Benchmark for CeAgSb2 (P4/nmm)

Band gap. Calculations give 0.00 eV with r2SCAN meta-GGA, 0.00 eV with DFT-LDA, 0.00 eV with DFT (PBE), 0.00 eV with DFT (PBEsol) and 0.00 eV with r2SCAN+rVV10. In the lab it is 0 eV (a metal, no gap).

Lattice constant a. Calculations give 4.351 Å with DFT (PBEsol). In the lab it is 4.364 Å (diffraction), 4.363 Å (tetragonal ZrCuSi2 type) and 4.364 Å (polycrystal, quoted from Sologub et al.).

Lattice constant c. Calculations give 10.18 Å with DFT (PBEsol). Measurements give 10.722 Å (single crystal, single-crystal XRD) and 10.69 Å (polycrystal, quoted from Sologub et al.).